With HSE06, we obtain for CsAlS2 (space group C2/c) a calculated band gap of 4.2 eV.
Calculations on β-Li3AsO4 with an optimally tuned hybrid with spin-orbit coupling yield a calculated band gap of 8.4 eV.
With HSE06, we obtain for Bi2Ba4O (space group I4mm, no. 107) a calculated band gap of 1.1 eV.
With GW (G0W0@r2SCAN), we obtain for MgTe2O5 (space group Pbcn) (start: r²SCAN) a calculated band gap of 4.1 eV.
Calculations on SrBi2O7B2 (space group P63/m, no. 176) with G0W0 with spin-orbit coupling yield a calculated band gap of 4.0 eV.
With HSE06 with spin-orbit coupling, we obtain for GeTe (space group Pnma, no. 62) a calculated band gap of 0.6 eV. Experiment gives GeTe (amorphous) an optical gap of 0.7 eV (298 K, Tauc extrapolation, optical absorption).
With GW (G0W0@r2SCAN), we obtain for mullite-type Ga4Bi2O9 (start: r²SCAN) a calculated band gap of 4.8 eV. In the lab, Ga4Bi2O9 (Pbam) shows a band gap of 2.75 eV (powder).
Calculations on HgMg3Se4 (space group I-42m, no. 121) with HSE06 yield a calculated band gap of 2.5 eV.
With HSE06, we obtain for CdNaSbS3 (space group C2/c, no. 15) a calculated band gap of 2.4 eV.
Calculations on Ta2Ba2O7 (space group Cmcm, no. 63) with HSE06 yield a calculated band gap of 4.5 eV.
Calculations on ZrPbO4 (space group P2/c, no. 13) with HSE06 yield a calculated band gap of 3.3 eV.
Calculations on Yb2C3N6 (space group R-3c, no. 167) with HSE06 yield a calculated band gap of 3.3 eV.
Calculations on BeAl2Te4 (space group I-4) with HSE06 yield a calculated band gap of 2.5 eV.
With HSE06, we obtain for Zn3Cs2S4 (space group Ibam, no. 72) a calculated band gap of 4.0 eV.
Calculations on stannite CuZn2InS4 (space group I-42m) with HSE06+D3 yield a calculated band gap of 2.2 eV.
Calculations on Zn2OSe (space group I-42d, no. 122) with HSE06 yield a calculated band gap of 1.8 eV.
With r2SCAN, we obtain for MgCu2SiTeS3 (space group Cm, no. 8) a calculated band gap of 1.5 eV.
With HSE06, we obtain for Hf3SiO8 (space group P-43m, no. 215) a calculated band gap of 6.1 eV.
Calculations on NaMgSb (space group P4/nmm) with rev-vdW-DF2 yield a calculated band gap of 1.1 eV.
With HSE06, we obtain for WZnBa2O6 (space group Fm-3m, no. 225) a calculated band gap of 4.5 eV.
With DD-r2SCANH, we obtain for Ti3SiO8 (space group P-43m, no. 215) a calculated band gap of 3.9 eV.
Calculations on CrAlO3 (space group R-3, no. 148) with HSE06 yield a calculated band gap of 5.3 eV.
Calculations on Sn2Ti3O10 (space group Cmm2, no. 35) with r2SCANh yield a calculated band gap of 3.1 eV.
With r2SCAN, we obtain for CsCl-type TcTi a calculated band gap of 0.0 eV.